First-principles data

Within r²SCANh, zincblende InSb is found to have an orientation-averaged shear modulus G of 23.9 GPa, an E (polycrystalline average) of 61.1 GPa, an orientation-averaged Poisson's ratio of 0.276, a second-order elastic constant C11 of 66.9 GPa, a second-order elastic constant C12 of 34.8 GPa and a second-order elastic constant C13 of 34.8 GPa. When InSb (F-43m) is measured, the shear modulus is 24.2 GPa (zincblende, isotropic polycrystal average), the Young's modulus is 61.9 GPa (zincblende, isotropic polycrystal average), the Poisson's ratio is 0.27 (sphalerite), the C11 is 67.2 GPa (zincblende, 298 K) and the C12 is 36.7 GPa (single crystal, 298 K, adiabatic). Within r²SCAN+D3, V in Im-3m is found to have an orientation-averaged shear modulus G of 30.3 GPa, an E (polycrystalline average) of 86.6 GPa, an orientation-averaged Poisson's ratio of 0.428, a second-order elastic constant C11 of 292 GPa, a second-order elastic constant C12 of 156 GPa and a second-order elastic constant C13 of 156 GPa. As measured, V (Im-3m) has a shear modulus of 47 GPa (bcc), a Young's modulus of 125 GPa, a Poisson's ratio of 0.361 (bcc, polycrystal), a C11 of 228 GPa (single crystal) and a C12 of 119 GPa (cubic, single crystal, 293 K). Within r²SCAN0, AlB2-type MgB2 in P6/mmm is found to have an orientation-averaged shear modulus G of 133 GPa, an E (polycrystalline average) of 310 GPa, an orientation-averaged Poisson's ratio of 0.167, a second-order elastic constant C11 of 449 GPa, a second-order elastic constant C12 of 61.1 GPa and a second-order elastic constant C13 of 25.6 GPa. In the lab, it shows a shear modulus of 115.6 GPa (polycrystal, 295 K, resonant ultrasound spectroscopy), a Young's modulus of 385 GPa (single crystal, 60 mN load, inclusion grains in sintered sample, nanoindentation) and a Poisson's ratio of 0.181 (ceramic, resonant ultrasound spectroscopy). Within rVV10, CaB3O3(OH)5·4H2O in P2_1/c, no. 14 is found to have an orientation-averaged shear modulus G of 15.8 GPa, an E (polycrystalline average) of 41.5 GPa, an orientation-averaged Poisson's ratio of 0.312, a second-order elastic constant C11 of 65.5 GPa, a second-order elastic constant C12 of 23.5 GPa and a second-order elastic constant C13 of 22.3 GPa. cubic perovskite TlMnCl3 was studied in PBEsol, where its orientation-averaged shear modulus G equals 18.9 GPa, its E (polycrystalline average) equals 49.0 GPa, its orientation-averaged Poisson's ratio equals 0.298, its second-order elastic constant C11 equals 68.9 GPa, its second-order elastic constant C12 equals 26.2 GPa and its second-order elastic constant C13 equals 26.2 GPa. AlB2-type CrB2 in P6/mmm, no. 191 was studied in r²SCAN, where its orientation-averaged shear modulus G equals 198 GPa, its E (polycrystalline average) equals 461 GPa, its orientation-averaged Poisson's ratio equals 0.163, its second-order elastic constant C11 equals 618 GPa, its second-order elastic constant C12 equals 90.9 GPa and its second-order elastic constant C13 equals 68.6 GPa. Experimentally, it has a shear modulus of 175 GPa (single crystal, 300 K, rectangular parallelepiped resonance), a Young's modulus of 540 GPa, a Poisson's ratio of 0.206 (single crystal, 300 K, rectangular parallelepiped resonance), a C11 of 583.7 GPa (single crystal, 300 K, rectangular parallelepiped resonance), a C12 of 117.3 GPa (single crystal, 300 K, rectangular parallelepiped resonance) and a C13 of 119.7 GPa (single crystal, 300 K, rectangular parallelepiped resonance). C15 TaV2 in Fd-3m was studied in BEEF-vdW, where its orientation-averaged shear modulus G equals 36.9 GPa, its E (polycrystalline average) equals 104 GPa, its orientation-averaged Poisson's ratio equals 0.412, its second-order elastic constant C11 equals 260 GPa, its second-order elastic constant C12 equals 167 GPa and its second-order elastic constant C13 equals 167 GPa. Experimentally, it has a shear modulus of 47.8 GPa (10 K, resonant ultrasound spectroscopy) and a Poisson's ratio of 0.375 (300 K, resonant ultrasound spectroscopy). Experimentally, TaV2 (alloy, Im-3m) has a Young's modulus of 143.8 GPa (295 K, resonant ultrasound spectroscopy). beta-GaS was studied in HSEsol, where its orientation-averaged shear modulus G equals 15.8 GPa, its E (polycrystalline average) equals 38.6 GPa, its orientation-averaged Poisson's ratio equals 0.218, its second-order elastic constant C11 equals 120 GPa, its second-order elastic constant C12 equals 29.9 GPa and its second-order elastic constant C13 equals 3.5 GPa. In experiments on it, the C11 is 122 GPa (Brillouin scattering by Polian et al.), the C12 is 33 GPa and the C13 is 15 GPa (295 K, ultrasound). Ni2SiO4 spinel was studied in PBE0, where its orientation-averaged shear modulus G equals 110 GPa, its E (polycrystalline average) equals 283 GPa, its orientation-averaged Poisson's ratio equals 0.290, its second-order elastic constant C11 equals 372 GPa, its second-order elastic constant C12 equals 151 GPa and its second-order elastic constant C13 equals 151 GPa. Measurements on it find a shear modulus of 106 GPa (spinel, single crystal, 298 K), a C11 of 366 GPa (spinel, single crystal, 298 K) and a C12 of 155 GPa (spinel, single crystal, 298 K). Measurements on Ni2SiO4 (olivine, Pnma) find a Poisson's ratio of 0.29 (single crystal, 298 K, Hill average of single-crystal constants, Brillouin scattering). Within B3LYP, rock-salt BaS in Fm-3m is found to have an orientation-averaged shear modulus G of 24.9 GPa, an E (polycrystalline average) of 62.1 GPa, an orientation-averaged Poisson's ratio of 0.245, a second-order elastic constant C11 of 85.5 GPa, a second-order elastic constant C12 of 18.2 GPa and a second-order elastic constant C13 of 18.2 GPa. CoPt3 in Pm-3m was studied in PBE0, where its orientation-averaged shear modulus G equals 82.2 GPa, its E (polycrystalline average) equals 220 GPa, its orientation-averaged Poisson's ratio equals 0.337, its second-order elastic constant C11 equals 282 GPa, its second-order elastic constant C12 equals 196 GPa and its second-order elastic constant C13 equals 196 GPa. Experimentally, CoPt3 (Pm-3m) has a C11 of 297 GPa (L12 ordered (Cu3Au type), single crystal, 300 K, inelastic neutron scattering). hexagonal La2O3 was studied in B3LYP, where its orientation-averaged shear modulus G equals 36.4 GPa, its E (polycrystalline average) equals 99.0 GPa, its orientation-averaged Poisson's ratio equals 0.359, its second-order elastic constant C11 equals 202 GPa, its second-order elastic constant C12 equals 118 GPa and its second-order elastic constant C13 equals 77.5 GPa. CsSCN in Pnma was studied in r²SCANh, where its orientation-averaged shear modulus G equals 4.98 GPa, its E (polycrystalline average) equals 13.3 GPa, its orientation-averaged Poisson's ratio equals 0.334, its second-order elastic constant C11 equals 19.4 GPa, its second-order elastic constant C12 equals 6.8 GPa and its second-order elastic constant C13 equals 14.3 GPa. C in Fd-3m, no. 227 was studied in LDA, where its orientation-averaged shear modulus G equals 544 GPa, its E (polycrystalline average) equals 1176 GPa, its orientation-averaged Poisson's ratio equals 0.0809, its second-order elastic constant C11 equals 1105 GPa, its second-order elastic constant C12 equals 149 GPa and its second-order elastic constant C13 equals 149 GPa. Experimentally, it has a shear modulus of 532.6 GPa (diamond, single crystal, GHz-ultrasonic interferometry), a Young's modulus of 1141 GPa (diamond, natural diamond), a Poisson's ratio of 0.07 (diamond, indenter), a C11 of 1076 GPa (diamond, single crystal, 298 K, adiabatic) and a C12 of 125 GPa (diamond, single crystal, 298 K, adiabatic). Within BLYP, CeRhAs in Pnma, no. 62 is found to have an orientation-averaged shear modulus G of 24.8 GPa, an E (polycrystalline average) of 67.8 GPa, an orientation-averaged Poisson's ratio of 0.368, a second-order elastic constant C11 of 104 GPa, a second-order elastic constant C12 of 43.5 GPa and a second-order elastic constant C13 of 64.7 GPa. Within r²SCAN, α-CsCl in Pm-3m is found to have an orientation-averaged shear modulus G of 10.8 GPa, an E (polycrystalline average) of 27.0 GPa, an orientation-averaged Poisson's ratio of 0.255, a second-order elastic constant C11 of 37.1 GPa, a second-order elastic constant C12 of 9.0 GPa and a second-order elastic constant C13 of 9.0 GPa. As measured, it has a shear modulus of 10.1 GPa, a Young's modulus of 25.17 GPa (CsCl structure, polycrystal, 298 K, Voigt-Reuss-Hill average of single-crystal constants, from single-crystal elastic constants), a Poisson's ratio of 0.264 (isotropic value compiled from measured elastic data), a C11 of 36.4 GPa (cesium chloride) and a C12 of 8.82 GPa (CsCl type, single crystal, 298 K). Within LDA, cubic GaV4S8 is found to have an orientation-averaged shear modulus G of 55.1 GPa, an E (polycrystalline average) of 139 GPa, an orientation-averaged Poisson's ratio of 0.263, a second-order elastic constant C11 of 160 GPa, a second-order elastic constant C12 of 67.4 GPa and a second-order elastic constant C13 of 67.4 GPa. cubic RbBH4 in F-43m, no. 216 was studied in r²SCAN+D4, where its orientation-averaged shear modulus G equals 9.10 GPa, its E (polycrystalline average) equals 22.7 GPa, its orientation-averaged Poisson's ratio equals 0.248, its second-order elastic constant C11 equals 37.3 GPa, its second-order elastic constant C12 equals 3.9 GPa and its second-order elastic constant C13 equals 3.9 GPa. Within vdW-DF-cx, Mg2Si in Fm-3m is found to have an orientation-averaged shear modulus G of 46.1 GPa, an E (polycrystalline average) of 108 GPa, an orientation-averaged Poisson's ratio of 0.169, a second-order elastic constant C11 of 117 GPa, a second-order elastic constant C12 of 22.9 GPa and a second-order elastic constant C13 of 22.9 GPa. Experimentally, Mg2Si (Fm-3m) has a shear modulus of 47.6 GPa (single crystal, isotropic average of measured single-crystal elastic constants), a Young's modulus of 110 GPa (resonant ultrasound), a Poisson's ratio of 0.18, a C11 of 121 GPa and a C12 of 22 GPa (single crystal, 298 K, adiabatic). Within r²SCAN+D4, gamma-Ge3N4 in Fd-3m, no. 227 is found to have an orientation-averaged shear modulus G of 185 GPa, an E (polycrystalline average) of 446 GPa, an orientation-averaged Poisson's ratio of 0.205, a second-order elastic constant C11 of 412 GPa, a second-order elastic constant C12 of 172 GPa and a second-order elastic constant C13 of 172 GPa. Experimentally, it has a shear modulus of 188 GPa (laser ultrasonics). Within LDA, Ca2CuO3 in Immm, no. 71 is found to have an orientation-averaged shear modulus G of 75.8 GPa, an E (polycrystalline average) of 192 GPa, an orientation-averaged Poisson's ratio of 0.267, a second-order elastic constant C11 of 202 GPa, a second-order elastic constant C12 of 45.9 GPa and a second-order elastic constant C13 of 59.0 GPa. Within B3LYP, epsilon-FeSi in P213 is found to have an orientation-averaged shear modulus G of 106 GPa, an E (polycrystalline average) of 252 GPa, an orientation-averaged Poisson's ratio of 0.190, a second-order elastic constant C11 of 253 GPa, a second-order elastic constant C12 of 77.0 GPa and a second-order elastic constant C13 of 77.0 GPa. In experiments on FeSi (P213), the shear modulus is 116.5 GPa (ultrasonic interferometry with synchrotron X-rays), the Young's modulus is 312 GPa (polycrystal, 273 K, flexural resonance), the C11 is 316.7 GPa (single crystal, 300 K) and the C12 is 112.9 GPa (single crystal, 292.8 K, ultrasonic pulse-echo). pyrochlore Y2Ti2O7 in Fd-3m was studied in PBE, where its orientation-averaged shear modulus G equals 99.4 GPa, its E (polycrystalline average) equals 253 GPa, its orientation-averaged Poisson's ratio equals 0.273, its second-order elastic constant C11 equals 332 GPa, its second-order elastic constant C12 equals 112 GPa and its second-order elastic constant C13 equals 112 GPa. In the lab, Y2Ti2O7 (Fd-3m) shows a C11 of 329.5 GPa (single crystal, resonant ultrasound spectroscopy). Within revPBE+D3, eitelite Na2Mg(CO3)2 is found to have an orientation-averaged shear modulus G of 37.7 GPa, an E (polycrystalline average) of 95.5 GPa, an orientation-averaged Poisson's ratio of 0.266, a second-order elastic constant C11 of 171 GPa, a second-order elastic constant C12 of 43.1 GPa and a second-order elastic constant C13 of 28.8 GPa. Within AM05, CTGS (Ca3Ga3TaSi2O14) is found to have an orientation-averaged shear modulus G of 28.6 GPa, an E (polycrystalline average) of 78.5 GPa, an orientation-averaged Poisson's ratio of 0.373, a second-order elastic constant C11 of 145 GPa, a second-order elastic constant C12 of 71.4 GPa and a second-order elastic constant C13 of 74.3 GPa. Experiment gives it a C11 of 152 GPa (langasite type, single crystal, 298 K, resonance-antiresonance), a C12 of 75.2 GPa (impedance and pulse-echo) and a C13 of 77.6 GPa (296 K, at constant electric field). alpha-Sn was studied in LAK, where its orientation-averaged shear modulus G equals 23.2 GPa, its E (polycrystalline average) equals 57.2 GPa, its orientation-averaged Poisson's ratio equals 0.233, its second-order elastic constant C11 equals 57.8 GPa, its second-order elastic constant C12 equals 24.8 GPa and its second-order elastic constant C13 equals 24.8 GPa. As measured, it has a C11 of 69 GPa (semiconducting form) and a C12 of 29.3 GPa (gray tin). As measured, Sn (I41/amd) has a Young's modulus of 55 GPa (298 K) and a Poisson's ratio of 0.33 (293 K, annealed). As measured, Sn (tetragonal, I41/amd) has a shear modulus of 18.4 GPa. Ta4AlC3 MAX phase was studied in AM05, where its orientation-averaged shear modulus G equals 161 GPa, its E (polycrystalline average) equals 399 GPa, its orientation-averaged Poisson's ratio equals 0.236, its second-order elastic constant C11 equals 471 GPa, its second-order elastic constant C12 equals 161 GPa and its second-order elastic constant C13 equals 154 GPa. In the lab, it shows a shear modulus of 132 GPa (β, 413 MAX phase), a Young's modulus of 324 GPa (β, 413 MAX phase) and a Poisson's ratio of 0.23 (β). rutile MnF2 in P4_2/mnm, no. 136 was studied in r²SCAN+D3 (remark: D3 may have made this false), where its orientation-averaged shear modulus G equals 27.8 GPa, its E (polycrystalline average) equals 76.3 GPa, its orientation-averaged Poisson's ratio equals 0.372, its second-order elastic constant C11 equals 109 GPa, its second-order elastic constant C12 equals 93.4 GPa and its second-order elastic constant C13 equals 82.0 GPa. Experimentally, it has a shear modulus of 31.65 GPa (rutile, 300 K, Hill average of single-crystal constants, pulse ultrasonic), a Poisson's ratio of 0.343 (rutile, 298 K, Hill average from single-crystal elastic constants, resonance), a C11 of 101.9 GPa (295 K, average of earlier room-temperature measurements), a C12 of 81.6 GPa (rutile, single crystal, ultrasonic light diffraction) and a C13 of 71 GPa (rutile, single crystal, resonance frequency). Within revPBE, MnP-type NiSi in Pnma, no. 62 is found to have an orientation-averaged shear modulus G of 75.7 GPa, an E (polycrystalline average) of 196 GPa, an orientation-averaged Poisson's ratio of 0.295, a second-order elastic constant C11 of 258 GPa, a second-order elastic constant C12 of 156 GPa and a second-order elastic constant C13 of 87.7 GPa. In experiments on NiSi (Pnma), the Young's modulus is 132 GPa (average for polycrystalline thin film). Within SCAN, wurtzite AlN in P63mc is found to have an orientation-averaged shear modulus G of 135 GPa, an E (polycrystalline average) of 335 GPa, an orientation-averaged Poisson's ratio of 0.239, a second-order elastic constant C11 of 417 GPa, a second-order elastic constant C12 of 139 GPa and a second-order elastic constant C13 of 107 GPa. In the lab, it shows a shear modulus of 126 GPa (ceramic, hot-pressed), a Young's modulus of 310 GPa (ceramic, 99.8% purity), a Poisson's ratio of 0.25 (hexagonal, ceramic), a C11 of 390 GPa (hexagonal, single crystal, extracted by fitting measured SAW data, surface acoustic wave velocities), a C12 of 149 GPa and a C13 of 100 GPa. LaPdBi in F-43m, no. 216 was studied in PBE0, where its orientation-averaged shear modulus G equals 37.7 GPa, its E (polycrystalline average) equals 97.1 GPa, its orientation-averaged Poisson's ratio equals 0.289, its second-order elastic constant C11 equals 136 GPa, its second-order elastic constant C12 equals 47.1 GPa and its second-order elastic constant C13 equals 47.1 GPa. In the lab, it shows a Young's modulus of 83 GPa (half-Heusler, polycrystal, PEM). Within vdW-DF-cx, Be3Al2Si6O18 in P6/mcc, no. 192 is found to have an orientation-averaged shear modulus G of 71.7 GPa, an E (polycrystalline average) of 189 GPa, an orientation-averaged Poisson's ratio of 0.318, a second-order elastic constant C11 of 288 GPa, a second-order elastic constant C12 of 125 GPa and a second-order elastic constant C13 of 116 GPa. Measurements on Be3Al2Si6O18 (P6/mcc) find a shear modulus of 79.2 GPa (beryl, 298 K, isotropic average), a Poisson's ratio of 0.309 (beryl, single crystal, 298 K, sample of density 2.698 g/cm3, Hill average from single-crystal elastic constants, ultrasonic pulse), a C11 of 278.1 GPa (beryl, single crystal, 298 K), a C12 of 123.8 GPa (beryl, single crystal, 298 K) and a C13 of 118.5 GPa (hexagonal, single crystal, 298 K).